{"formula": "orthorhombic Ba2TiSnO6", "sg": "Pmm2", "xc": "GGA-PBEsol", "energy of formation [eV per atom]": -2.8}
{"formula": "orthorhombic Cr3B4", "sg": "Immm", "xc": "GGA-PBE", "density of states within about 0.2 eV of the Fermi level [states/eV per atom]": 0.669}
{"formula": "MnFe2Ni9", "sg": "P4/mmm", "xc": "LDA", "density of states within about 0.4 eV of the Fermi level [states/eV per atom]": 0.895, "spin polarisation near the Fermi level [%]": -26.54, "largest spin moment on one atom [μB]": 3.068}
{"formula": "cubic Mg7Hf", "sg": "Fm-3m", "xc": "GGA-PBE", "density [g/cm³]": 3.215, "mean distance to the nearest neighbour [Å]": 3.169, "lattice constant a [Å]": 8.964, "mean distance from the Hf site to its 12 nearest neighbours [Å]": 3.169}
{"formula": "monoclinic ordered Sn0.5Ge0.5O2", "sg": "P21/c", "case": "+1% equibiaxial strain in (001)", "xc": "revPBE+D3", "hole mass (harmonic mean over directions) [m_e]": 1.657}
{"formula": "orthorhombic ordered Ta0.5Nb0.5P", "sg": "Pmm2", "xc": "r²SCAN", "density [g/cm³]": 8.771, "mean distance to the nearest neighbour [Å]": 2.537, "lattice constant a [Å]": 3.318, "lattice constant b [Å]": 3.326, "lattice constant c [Å]": 11.52, "mean distance from the P site to its 6 nearest neighbours [Å]": 2.538}
{"formula": "rhombohedral ordered In0.5Ga0.5S0.5Se0.5", "sg": "R3m", "case": "-1.5% [11-20] uniaxial strain", "xc": "PBE+D3(BJ)", "mean electron mass [electron masses]": 0.13}
{"formula": "monoclinic ordered Sn0.5Ge0.5Se0.25S0.25Te0.5", "sg": "Pm", "xc": "LDA", "remark": "doubtful: the gap is so narrow that the bands may be crossed or inverted", "computed band gap [eV]": 0.1}
{"formula": "H2YGaO4", "sg": "Pm", "case": "-3% biaxial strain in the (001) plane", "xc": "GLLB-SC", "hole mass (harmonic mean over directions) [m_e]": 1.973}
{"formula": "tetragonal AgGaS2", "case": "I-42d starting geometry", "xc": "PW91", "volume [Å³ per atom]": 22, "experiment": "volume 21.15 Å³/atom (diffraction)"}
{"formula": "orthorhombic RhCo", "sg": "Imma", "xc": "LDA", "remark": "doubtful: a missing or small moment may come from starting with too little spin, or none", "density of states within about 0.4 eV of the Fermi level [states/eV per atom]": 1.784}
{"formula": "tetragonal ordered InP0.5As0.5", "sg": "P-4m2", "xc": "RPBE", "lowest optical phonon at the zone centre (negative if imaginary) [cm⁻¹]": 59.42}
{"formula": "rhombohedral Sb2Se2Te", "sg": "R-3m", "xc": "HSE", "computed band gap [eV]": 0.4}
{"formula": "CoNi2B3", "sg": "Amm2", "xc": "r²SCAN", "energy of formation [eV per atom]": -0.3}
{"formula": "monoclinic Sr11Co2Si10", "sg": "C2/m", "xc": "GGA-PBE", "net moment [μB per atom]": 0.0}
{"formula": "tetragonal AlTaO4", "sg": "I41md", "xc": "GGA-PBE", "volume [Å³ per atom]": 11, "experiment": "AlTaO4 (C2/m): volume 11.73 Å³/atom (diffraction)"}
{"formula": "B3 ZnO", "xc": "GW (G0W0 from PBE)", "computed band gap [eV]": 1.8, "experiment": "band gap 3.27 eV (zinc blende)"}
{"formula": "TbPrCr7P4", "sg": "Pmn21", "xc": "GGA-PBE", "energy of formation [eV per atom]": -0.5}
{"formula": "Pd3Ni4Ge4Si", "sg": "I4mm", "xc": "r²SCAN", "energy of formation [eV per atom]": -0.3}
{"formula": "trigonal Ag2PdAl", "sg": "P3m1", "case": "at p = 2.5 GPa", "xc": "BLYP", "density of states within about 0.2 eV of the Fermi level [states/eV per atom]": 0.359}
{"formula": "dolomite-type Mg0.5Cd0.5CO3", "case": "+5.4% shear deformation between [1-100] and [0001]", "xc": "WC", "energy relative to the unstrained cell [meV/atom]": 4.092, "shear stress [GPa]": 2.307}
{"formula": "tetragonal Ir2RhCoAl4", "sg": "P4/mmm", "xc": "RPBE", "computed band gap [eV]": 0.0}
{"formula": "NbTiGa6", "sg": "C2/m", "xc": "GGA-PBEsol", "volume [Å³ per atom]": 15}
{"formula": "tetragonal Cs2NaAuCl6", "sg": "I4/mmm", "xc": "GGA-PBE", "mean electron mass [electron masses]": 1.80}